[SevenNet-l3i5 (machine-learned potential)] rhombohedral caesium germanium chloride (R3m), -0.75% biaxial strain in the (0001) plane: energy relative to the unstrained cell = 0.204 meV/atom, mean in-plane stress, positive in tension = -0.127 GPa
[GFN1-xTB (tight binding)] Si3Ge2Sn (P3m1), +1.2% biaxial strain in the (10-10) plane: volume = 24 Å³/atom
[rigid-ion Morse (force field)] ordered Sn0.25Ge0.5Si0.25O2 (Imm2) (remark: without LO-TO splitting): highest zone-center phonon frequency = 998 cm-1
[PBE] PdNiSi (P-62m), +1% biaxial strain in the (11-20) plane: volume = 13 Å³/atom
[PBEsol] ordered Si0.5Ge0.5 (Pmna), -1% biaxial strain in the (001) plane (remark: without LO-TO splitting): highest zone-center phonon frequency = 496 cm-1; vs experimental value: Si0.5Ge0.5 (diamond-type random alloy, Fd-3m): highest zone-centre phonon 490 cm⁻¹ (film, 300 K, Raman scattering)
[PBEsol] ordered Hf0.5Ti0.5Si (Cmmm): calculated band gap = 0.0 eV
[r2SCAN] dirhodium trisulfide (Rh2S3) (R-3c): lowest optical phonon at the zone centre (negative if imaginary) = 158.4 cm⁻¹
[PBE] CoAgCu2 (P4/mmm): density of states within about 0.2 eV of the Fermi level = 0.798 states/eV per atom, spin polarisation near the Fermi level = -67.42 %, largest spin moment on one atom = 1.644 μB